First-principles data

Calculations on the (110) surface of TaNbTc2 (space group Fm-3m) (6.8 Å film) with PBEsol (remark: doubtful: it includes the strain energy of another functional's geometry) yield a surface energy σ of 3.27 J m-2.
Calculations on the (100) surface of IrRh5 (space group C2/m) (6.6 Å film) with PBEsol yield a calculated bandgap energy of 0.00 eV.
With PBE, we obtain for a (0 1 0)-oriented In5P3As2 surface (space group Cm, monoclinic) (8.6 Å film) a conduction band minimum below the vacuum level of 4.07 eV.
With PBEsol, we obtain for a two-dimensional structure of In2Te5 (space group Cmc21, orthorhombic) (1 layer) a conduction band minimum below the vacuum level of 3.96 eV.
Calculations on a sheet of ZnGeBr6 (space group R3) (2 layers) with HSE06@PBE yield a calculated smallest direct gap of 2.434 eV.
Calculations on a (1 0 0)-oriented KLaTi2O6 surface (space group I-42m, tetragonal) (10.9 Å film) with LDA (remark: doubtful: it includes the strain energy of another functional's geometry) yield a surface energy σ of 1.21 J m-2.
With LDA, we obtain for InGa2Al2As5 (space group Cm) an average electron effective mass of 0.05 m0.
Calculations on a (0 0 1)-oriented ε-Ti2N surface (space group P42/mnm, tetragonal) (7.6 Å film) with RPBE yield a work function φ of 2.49 eV.
With PBE, we obtain for InGa3O6 (space group Cm, monoclinic) an a of 12.81 Å, a lattice constant b of 3.177 Å, a c-axis length of 6.010 Å, a D_calc of 5.851 g/cm3, an average nearest-neighbor distance of 1.910 Å and an average nearest-neighbor distance around Ga (CN = 4) of 1.925 Å.
Calculations on Cu substituting for Ir in Ir2AlSi2 (space group P-3m1) (16.7% Cu) with PBEsol yield an a of 4.201 Å, a c-axis length of 4.829 Å, an average of the 8 shortest interatomic distances from the doping site of 2.608 Å and a ΔV/V (per-atom volumes) of 0.803 %.
Calculations on α-Sn (space group Fd-3m) with PET-OMAD-S (machine-learned potential) yield a V/N of 34.8 Å³/atom. As measured, Sn (Fd-3m) has a volume of 34.19 Å³/atom (diffraction).
Calculations on a (0 1 0)-oriented ZrWSi surface (space group Ima2, orthorhombic) (6.2 Å film) with PBEsol yield a calculated bandgap energy of 0.00 eV.